rhombohedral Pb₃S₄Sn (#166) was studied in PBEsol0+SOC (remark: doubtful: the k-mesh, or the interpolation on it, may be too coarse), where its computed minimum direct energy gap equals 0.253 eV.
Within rev-vdW-DF2, monoclinic I₄InY (#12) is found to have a computed minimum direct energy gap of 1.124 eV.
trigonal ordered Hf₀.₂Zr₀.₈Se₂ (#164) was studied in PBE0-1/3, where its computed minimum direct energy gap equals 2.937 eV.
h-boron nitride (at 2 GPa) was studied in DD-RSH-CAM, where its computed minimum direct energy gap equals 6.894 eV. When BN (hexagonal layered, P63/mmc) is measured, the smallest direct gap is 6.36 eV (film, 300 K, photocurrent excitation spectroscopy).
Within DFT (LDA), trigonal AgCl₆Cs₂Rh (#164) (-2% biaxial strain in the (10-10) plane) is found to have a computed minimum direct energy gap of 1.232 eV.
Within GW (G0W0 from r²SCAN), Ba2PtSe (R-3m) is found to have a computed minimum direct energy gap of 2.472 eV.
Within DFT-HSE06, Ag3CuS2 (R-3m) is found to have a computed minimum direct energy gap of 2.571 eV. When Ag3CuS2 (tetragonal, I41/amd) is measured, the band gap is 1.05 eV (298 K, direct, approximate value).
Within SCAN+rVV10, hexagonal AgCaP (#194) is found to have a computed minimum direct energy gap of 0.538 eV.